DFT (PBE) gives RuTiSr$_{2}$O$_{6}$ (space group P4/mbm) (-2% biaxial strain parallel to (001)) a strain normal to the (001) plane of 1.548 %.

PET-OMAD-S (machine-learned potential) predicts that GeSiS$_{2}$Se$_{2}$ (space group C2) (C2 chemical order, 50% hetero-pairs) has a shear modulus (Hill average) of 13.05 GPa, a Young's modulus (Hill average) of 32.49 GPa, a highest zone-centre vibration of the computed cell of 505.4 cm⁻¹, an energy relative to the C2 order with 67% unlike pairs of 2.269 meV/atom, a Poisson's ratio (Hill average) of 0.244 and a longitudinal speed of sound in a polycrystal of 3.249 km/s.

MACE-MPA-0 (machine-learned potential) gives MgCoGeO4 (space group Imma) (+0.5% biaxial strain in the (010) plane) an energy relative to the unstrained cell of 0.455 meV/atom and a mean in-plane stress, positive in tension of 1.364 GPa.

PBE+D3(BJ) predicts that gamma-CuBr (space group F-43m) (+2% uniaxial strain along [111], other dimensions held) has a calculated smallest direct gap of 0.906 eV. Experiment gives unstrained CuBr (γ, F-43m) a band gap of 2.91 eV (298 K, direct).

rigid-ion Morse (force field) predicts that lithium metasilicate (Li$_{2}$SiO$_{3}$) (space group Cmc2$_{1}$) (-1.2% biaxial strain parallel to (001)) has a volume of 9.9 Å³/atom. When unstrained Li2SiO3 (Cmc21) is measured, the volume is 9.83 Å³/atom (298 K, diffraction).

rev-vdW-DF2 gives rhenium ditelluride (ReTe$_{2}$) (space group P6$_{3}$/mmc) a volume of 26.1 Å³/atom.

DFT (PBE) predicts that orthorhombic Cd3SSeTe (space group Imm2) (-1% (001) biaxial strain) has a lattice constant a of 4.386 Å, a lattice constant b of 4.388 Å, a lattice constant c of 18.91 Å, a density of 5.256 g/cm³, a mean distance to the nearest neighbour of 2.667 Å and a shortest distance from Te to its first shell of neighbours of 2.821 Å.

PBE+D3(BJ) predicts that ZnO (space group F-43m) has a density of 5.607 g/cm³, a mean distance to the nearest neighbour of 1.985 Å, a lattice constant a of 4.585 Å and a shortest distance from Zn to another atom of 1.985 Å. In the lab, it shows a = 4.463 Å (zinc blende). In the lab, ZnO (hexagonal, P63mc) shows a density of 5.7 g/cm³ (293 K).

DFT (PBEsol) predicts that TiV2NbO8 (space group C2/m) has a density of states within about 0.4 eV of the Fermi level of 0.491 states/eV per atom, a spin polarisation near the Fermi level of 91.53 % and a largest spin moment on one atom of 1.318 μB.

DFT (PBEsol) predicts that cubic CsPbBr3 (space group Pm-3m) (+0.75% biaxial strain in the (001) plane) has a mean electron effective mass of 0.18 m_e.

rSCAN gives AuMn (space group C2/m) a net magnetic moment of 0.00 μB/atom.

DFT (PBE) gives SrAgN (space group P4$_{2}$/mmc) a calculated band gap of 0.00 eV.

DFT (PBE) predicts that Sr2ZrRuO6 (space group C2/m) (-2.4% uniaxial strain along [001]) has a net magnetic moment of 0.20 μB/atom.

DFT (PBEsol) gives ordered AlP$_{0.25}$As$_{0.75}$ (space group Pmm2) (+1% biaxial strain parallel to (001)) a hole mass (harmonic mean over directions) of 0.270 m_e, an energy relative to the unstrained cell of 1.480 meV/atom and a mean in-plane stress, positive in tension of 1.083 GPa.

DFT (PBEsol) gives PbZrBa$_{2}$O$_{6}$ (space group P4/mmm) a bulk modulus of 142 GPa.

PW91 gives δ-tungsten mononitride (space group P-6m2) (-2.25% (0001) biaxial strain, out-of-plane dimension fixed) a density of states within about 0.2 eV of the Fermi level of 0.478 states/eV per atom and a mean Fermi velocity of 7.533 10⁵ m/s.